First-principles data

Within r²SCAN+U, NiGa₂O₄ (nickel gallium oxide) in Imma is found to have a calculated direct band gap of 2.05 eV. In the lab, NiGa2O4 (alloy, Fd-3m) shows a band gap of 3.8 eV (film, spectroscopic ellipsometry).